Simulation summary

WC run on ordered Cd0.4Zn0.6S [R3m], biaxially strained by -2% in the (11-20) plane finished: electron effective mass = 0.16 m_e
MS2 run on hieratite (potassium hexafluorosilicate) finished: electron effective mass = 0.56 m_e
PBE run on Sc2AlN3 [C2/m] finished: ρ_calc = 4.168 g cm⁻³, average nearest-neighbor distance ⟨dNN⟩ = 2.158 Å, a-axis length = 16.06 Å, cell parameter along the b axis = 3.100 Å, c = 5.379 Å, angle between the a and c axes of the conventional cell = 109.0 degrees
PBEsol run on Pd3Au3Sn2 [Pmm2] finished: ρ_calc = 14.06 g cm⁻³, average nearest-neighbor distance ⟨dNN⟩ = 2.818 Å, a-axis length = 4.648 Å, cell parameter along the b axis = 5.876 Å, c = 4.961 Å, average Au-site bond length (12 nearest neighbors) = 2.891 Å
PBEsol run on D022 niobium trialuminide, biaxially strained by +1.5% in the (001) plane (remark: without LO-TO splitting) finished: highest phonon wavenumber at q = 0 (without LO–TO splitting) = 338 cm^-1
rev-vdW-DF2 run on boron antimonide [Fmm2] (remark: doubtful) finished: cell parameter along the b axis = 7.689 Å
PBE run on K2MnPI [Ima2], biaxially strained by +1% in the (100) plane (remark: not the ground state) finished: magnetization M = 1.00 μB per atom
PBEsol run on NbCo2Al [P4/mmm] (remark: without LO-TO splitting) finished: highest phonon wavenumber at q = 0 (without LO–TO splitting) = 350 cm^-1
PBEsol run on lanthanum hexaboride [Pm-3m] finished: E_f = -0.56 eV per atom; vs experimental value: formation enthalpy -400.4 kJ/mol (298 K, solution calorimetry in Pt)
LDA run on MgCd2ZnSe4 [R3m] (remark: doubtful: the cell isn't fully relaxed) finished: atomic volume = 25.6 Å^3/atom
WC run on Ag5As [R32] finished: D(EF) = 0.256 states/eV per atom
LDA run on Ga3Al3As5Sb [P3m1], biaxially strained by +2% in the (0001) plane finished: E_strained − E_unstrained = 8.817 meV atom⁻¹, half-trace of the in-plane stress tensor (compression negative) = 2.954 GPa
LDA run on TiMoTe4 [C2/m], uniaxial strain ∥ [010]: -1% finished: D(E) averaged from about 0.4 eV below to about 0.4 eV above EF = 0.733 states/eV per atom
PBEsol run on CrRe2MoO12 [P4mm] finished: ρ_calc = 5.655 g cm⁻³, average nearest-neighbor distance ⟨dNN⟩ = 1.796 Å, a-axis length = 5.242 Å, c = 7.614 Å, average Cr-site bond length (6 nearest neighbors) = 1.854 Å
PBEsol run on W2MoO9 [Cmmm] finished: a-axis length = 7.381 Å, cell parameter along the b axis = 12.77 Å, c = 3.792 Å, ρ_calc = 5.647 g cm⁻³, average nearest-neighbor distance ⟨dNN⟩ = 1.897 Å, minimum distance from O to its nearest neighbors = 1.896 Å
PBE run on Sc5N4P [I4/m] finished: E_f = -1.64 eV per atom
LDA run on Cd2HgH6 [Immm] finished: ρ_calc = 7.187 g cm⁻³, average nearest-neighbor distance ⟨dNN⟩ = 1.961 Å, a-axis length = 2.993 Å, cell parameter along the b axis = 4.761 Å, c = 13.99 Å, average H-site bond length (10 nearest neighbors) = 2.496 Å
MACE-MPA-0 (machine-learned potential) run on CdPb6Se2Te5 [R3m] finished: atomic volume = 43.5 Å^3/atom
PBE run on Sr2HfSnO6 [P4/mmm] (remark: doubtful) finished: directionally averaged hole effective mass (harmonic mean) = 1.354 m_e
PBE run on Mn4GaAlB4 [C2/m], biaxially strained by +1% in the (010) plane finished: D(E) averaged from about 0.2 eV below to about 0.2 eV above EF = 0.550 states/eV per atom, spin polarization near the Fermi level = 26.77 %, largest on-site spin moment = 0.465 μ_B, E_strained − E_unstrained = 2.358 meV atom⁻¹, half-trace of the in-plane stress tensor (compression negative) = 4.654 GPa
PBE+D3 run on arsenic triselenide [R-3m] finished: lowest optical phonon frequency at Γ (imaginary shown as negative) = 65.25 cm^-1
HSE06@PBE run on Ca2ZnN2 [I4/mmm], +1.6% biaxial strain in the (001) plane finished: theoretical band-gap energy = 1.90 eV; vs experimental value: Ca2ZnN2 (I4/mmm): optical gap 1.6 eV (roughly, an indirect gap, at 300 K, by diffuse reflectance, on a polycrystal)
PBE+D3(BJ) run on WMo2VS8 [Pmm2] finished: D(E) averaged from about 0.4 eV below to about 0.4 eV above EF = 0.243 states/eV per atom
Stillinger-Weber (force field) run on CdHgZn2S4 [Cm], at 3 GPa finished: atomic volume = 21.5 Å^3/atom